Simulation summary

Calculations on Ga8CoLu2 in P4/mmm with r²SCAN yield a mean atomic volume of 17.0 Å3/atom. With PET-MAD-S 1.6 (machine-learned potential), we obtain for LuSc2F9 in Cmmm a bulk modulus K of 89 GPa. With DFT-LDA, we obtain for TlFeCo2 in Fm-3m (cell parameters taken from Co2FeAl) a net magnetization of 1.19 μB/atom. Calculations on CoFeB in Cm ([010] axis strained uniaxially by -1.6%) with GGA-PBEsol yield a net magnetization of 0.93 μB/atom. Calculations on Hg2STe in P-4m2 with Stillinger-Weber (force field) yield a bulk modulus K of 51 GPa. Calculations on LuYO3 in P3m1 (ε_biax = +3.6% in the (0001) plane) with GGA-PBEsol yield a strain energy of 28.37 meV per atom and a direction-averaged in-plane stress σ_ip (positive for tension) of 9.336 GPa. Calculations on marcasite-type CoAs2 with GGA-PBEsol yield a theoretical density of 7.657 g/cm³, an average nearest-neighbor distance of 2.322 angstrom, a lattice parameter a of 5.064 angstrom, a b-axis length of 5.830 angstrom, a lattice constant c of 3.067 angstrom and an average of the 6 shortest interatomic distances from the Co site of 2.335 angstrom. Experimentally, CoAs2 (Pnnm) has a density of 7.2 g/cm³ (orthorhombic). Calculations on cubic perovskite ZrCaO3 (pressurized to 1.5 GPa) with r²SCAN yield a mean atomic volume of 13.8 Å3/atom. In the lab, ZrCaO3 (Pm-3m) at ambient pressure shows a volume of 12.99 Å³/atom (diffraction). With EAM (force field), we obtain for PdCuNi2Co2 in P3m1 ([0001] axis strained uniaxially by +2%) a mean atomic volume of 12.1 Å3/atom. With revTPSS, we obtain for VHfO4 in P-4m2 a largest local spin magnetic moment μ_spin of 1.033 μB. Calculations on SnSSe in P-3m1 with PBE+D3(BJ) yield a calculated minimum vertical band gap of 1.158 eV. With GGA-PBEsol, we obtain for Al3NPSb in P3m1 ([11-20] axis strained uniaxially by +1.5%) a mean density of states in a window of roughly ±0.2 eV centred on E_F of 0.262 states/eV per atom, a strain energy of 0.638 meV per atom and a uniaxial normal stress (compression negative) of 0.852 GPa. With MACE-MPA-0 (machine-learned potential), we obtain for Fe in I4/mmm (-1.5% biaxial strain in the (001) plane, other dimensions held) (remark: doubtful) a strain energy of 2.818 meV per atom and a direction-averaged in-plane stress σ_ip (positive for tension) of -3.523 GPa. With PBE+D3(BJ), we obtain for VHfTaS6 in P3m1 (+2% uniaxial strain along [1-100]) a calculated band-gap energy of 0.00 eV. Calculations on tetragonal SrC2 with GGA-PBE yield a lattice parameter a of 4.118 angstrom, a lattice constant c of 6.806 angstrom, a theoretical density of 3.212 g/cm³ and an average nearest-neighbor distance of 1.765 angstrom. As measured, it has a = 4.12, c = 6.69 Å (C11) and a density of 3.2 g/cm³ (tetragonal). With r²SCAN, we obtain for ScCu2AlO4 in P-3m1 a mean atomic volume of 11.3 Å3/atom.